Calculated properties

SrLa (P-6m2, no. 187); AM05; electronic density of states near the Fermi level (within about 0.2 eV): 1.620 states/eV per atom; mean Fermi speed: 2.358 10⁵ m/s; Voigt–Reuss–Hill shear modulus: 10.26 GPa; isotropic Young's modulus in the Voigt–Reuss–Hill (VRH) scheme: 26.69 GPa; E − E(Cmmm): -13.74 meV atom⁻¹; ν_H: 0.301
luzonite-type In3GaAs4 (P-43m, no. 215); r2SCAN+rVV10 (remark: doubtful: it includes the strain energy of another functional's geometry); ΔH_f: -0.36 eV atom⁻¹
Zn2Cd2Se3Te (P3m1, no. 156); DFT (PBEsol); elastic stiffness constant C13: 35.89 GPa; elastic stiffness constant C33: 99.84 GPa; elastic stiffness constant C44: 15.75 GPa; ν_H: 0.342; longitudinal sound velocity v_l (polycrystalline): 3.753 km/s; polycrystalline shear wave velocity: 1.841 km/s
Mo (Im-3m, no. 229); MACE-MPA-0 (machine-learned potential); Voigt–Reuss–Hill shear modulus: 109.5 GPa; isotropic Young's modulus in the Voigt–Reuss–Hill (VRH) scheme: 293.5 GPa; elastic stiffness constant C11: 515.8 GPa; elastic stiffness constant C12: 202.8 GPa; elastic stiffness constant C44: 85.86 GPa [expt.: shear modulus = 126 GPa (polycrystal, 293 K), Young's modulus = 329 GPa (bcc), C11 = 462 GPa (single crystal, 300 K), C12 = 179 GPa (single crystal), C44 = 110 GPa (bcc, single crystal, 298 K)]
trigonal Te (P3121, no. 152); DFT (PBE); theoretical minimum direct band gap: 0.192 eV [expt.: band gap = 0.34 eV (crystalline Te)]
TiWCN (R3m, no. 160), in the unit cell of TiNbCN; SCAN; electronic density of states near the Fermi level (within about 0.2 eV): 0.332 states/eV per atom; mean Fermi speed: 6.140 10⁵ m/s
Sn2SiC (Cm); DFT (PBE); electronic density of states near the Fermi level (within about 0.2 eV): 0.326 states/eV per atom
SnGeSi2O8 (Imm2, no. 44); AM05; theoretical VBM–CBM gap: 2.34 eV
Mg3Zn2CdSe6 (P31m); DFT (PBEsol); bulk elastic modulus: 53 GPa
Fe2Co3MnNi2 (Pmmm); PET-OMat-S (machine-learned potential); minimum optical phonon frequency ω_min at the Γ point (imaginary modes negative): 147.1 1/cm
GeSi3O8 (C2/m), +1% biaxial strain in the (100) plane, other dimensions held; rigid-ion Morse (force field); energy relative to the unstrained structure: 3.934 meV atom⁻¹; average in-plane stress (tensile positive): 7.190 GPa
Ga3AlAs4 (P-4m2, no. 115), biaxial ε_∥ = +2%, (001) plane; DFT (PBEsol) (remark: without LO-TO splitting); highest-frequency Γ mode without LO–TO splitting: 362 1/cm
In2GaAlN4 (Cm, no. 8); LAK; volume per atom: 13.5 Å³ per atom
CdHgTe2 (P3m1), -3% uniaxial strain along [11-20]; r2SCAN meta-GGA (remark: without LO-TO splitting); highest-frequency Γ mode without LO–TO splitting: 143 1/cm
TiMn5Sn2 (Amm2, no. 38); PET-OMat-S (machine-learned potential); ΔH_f: -0.02 eV atom⁻¹
SnMoSe3Te, 2D sheet; DFT (PBEsol) (remark: doubtful); work function φ: 5.25 eV